First-principles data

According to mBEEF, MgTaNi2 in P4/mmm, #123 has a volume of 15 Å^3/atom. Experimentally, unstrained PdCu3 (Pm-3m) has a volume of 12.56 Å³/atom (diffraction). At the PBEsol level, Cu3Au-type PdCu3 (-1% uniaxial strain along [111]) shows a volume of 12 Å^3/atom. At the MACE-MPA-0 (machine-learned potential) level, Ni8AuCoSn2 in P3m1, #156 shows a volume of 13 Å^3/atom. At the PET-OMat-S (machine-learned potential) level, Au2AgCo2Zn2 in C2/m, #12 shows a volume of 15 Å^3/atom.